DFT results

According to hybrid DFT (HSE06), rhodium vanadate (Pnc2) has a calculated lowest direct bandgap of 1.74 eV.
According to hybrid DFT (HSE06), Mg3MoN4 (P-1) has a calculated lowest direct bandgap of 2.91 eV.
At the r2SCAN+rVV10 level, GeTeSe4 (P1) shows a calculated lowest direct bandgap of 1.10 eV.
According to hybrid DFT (HSE06), YAl(BO3)2 (R-3) has a calculated lowest direct bandgap of 7.48 eV.
At the hybrid DFT (HSE06) level, uzonite (tetraarsenic pentasulfide) shows a calculated lowest direct bandgap of 2.79 eV.
At the DFT (r2SCAN) level, InZrTaN4 (C2/m) shows a calculated lowest direct bandgap of 0.81 eV.
According to r2SCAN+U, Ba3Mg2O5 (Cmc2_1) (without spin polarization) has a calculated lowest direct bandgap of 3.37 eV.
At the DFT (r2SCAN) level, SrMgPF (Cmcm) shows a calculated lowest direct bandgap of 1.43 eV.
According to hybrid DFT (HSE06), LiBe4N3 (Cmcm) has a calculated lowest direct bandgap of 5.11 eV.
At the hybrid DFT (HSE06) level, RbKAuBi (Ama2) shows a calculated lowest direct bandgap of 1.60 eV and a calculated E_g^SOC of 1.34 eV.
According to DFT (r2SCAN), Sc3AlCrN5 (Pm) has a calculated lowest direct bandgap of 0.81 eV.
At the hybrid DFT (HSE06) level, Bi2Mg9Te6 (I2_13) shows a calculated lowest direct bandgap of 2.00 eV.
At the hybrid DFT (HSE06) level, antifluorite lithium selenide shows a calculated lowest direct bandgap of 4.39 eV and a calculated E_g^SOC of 3.68 eV.
At the hybrid DFT (HSE06) level, Sr2Fe3O6Te (I-42m) shows a calculated lowest direct bandgap of 2.52 eV and a calculated E_g^SOC of 2.16 eV.
According to hybrid DFT (HSE06), NaCaOsReO6 (P21) has a calculated lowest direct bandgap of 1.18 eV, a density of 7.90 g cm⁻³ and an energy above the convex hull of competing phases of 127 meV atom⁻¹.
According to r2SCAN+rVV10, Cu2SeO6 (P-1) has a calculated lowest direct bandgap of 0.20 eV.
At the r2SCAN+U level, BaGa4O7 (Pmn2_1) (without spin polarization) shows a calculated lowest direct bandgap of 3.49 eV.
At the r2SCAN+rVV10 level, La3RhS6 (Pnnm) (without spin polarization) shows a calculated lowest direct bandgap of 0.98 eV.
According to DFT (r2SCAN), InGe3N5 (P2_1/c) has a calculated lowest direct bandgap of 1.89 eV.
At the hybrid DFT (HSE06) level, Bi2OS2 (P4/nmm) shows a calculated lowest direct bandgap of 1.30 eV. When it is measured, the band gap is 0.99 eV (tetragonal layered, CeOBiS2 type, powder, diffuse reflectance).
According to HSE06+D3, Cu(OH)Br (P2_1/c) has a calculated lowest direct bandgap of 3.03 eV and a density of 4.56 g cm⁻³.
At the hybrid DFT (HSE06) level, NaSrOsTcO6 (R3) shows a calculated lowest direct bandgap of 2.08 eV.
According to r2SCAN+rVV10, BiPtAlSe4 (P2_1/m) has a calculated lowest direct bandgap of 0.70 eV.
According to hybrid DFT (HSE06), CmSI (R-3m) has a calculated lowest direct bandgap of 3.48 eV.
According to r2SCANh, MgBeS2 (Pna2_1) has a calculated lowest direct bandgap of 5.40 eV, a density of 2.23 g cm⁻³ and an energy above the convex hull of competing phases of 56 meV atom⁻¹.
At the r2SCAN+rVV10 level, SnMoO3 (P21/c) shows a calculated lowest direct bandgap of 0.97 eV.
According to hybrid DFT (HSE06), Cs3FeI3Br2F (Pc) has a calculated lowest direct bandgap of 2.37 eV and a density of 4.01 g cm⁻³.
At the DFT (r2SCAN) level, ScIn4N5 (Pmc2_1) shows a calculated lowest direct bandgap of 0.28 eV.
According to hybrid DFT (HSE06), Li8MnCr(PO4)2P2 (P-4) has a calculated lowest direct bandgap of 1.45 eV, a density of 2.65 g cm⁻³ and an energy above the convex hull of competing phases of 53 meV atom⁻¹.
At the r2SCAN+rVV10 level, Al2W2O9 (P-1) (without spin polarization) shows a calculated lowest direct bandgap of 3.26 eV.
At the hybrid DFT (HSE06) level, SrMnN2 (P21) shows a calculated lowest direct bandgap of 1.08 eV.
According to DFT (r2SCAN), Cu3VO6 (P-1) has a calculated lowest direct bandgap of 0.61 eV.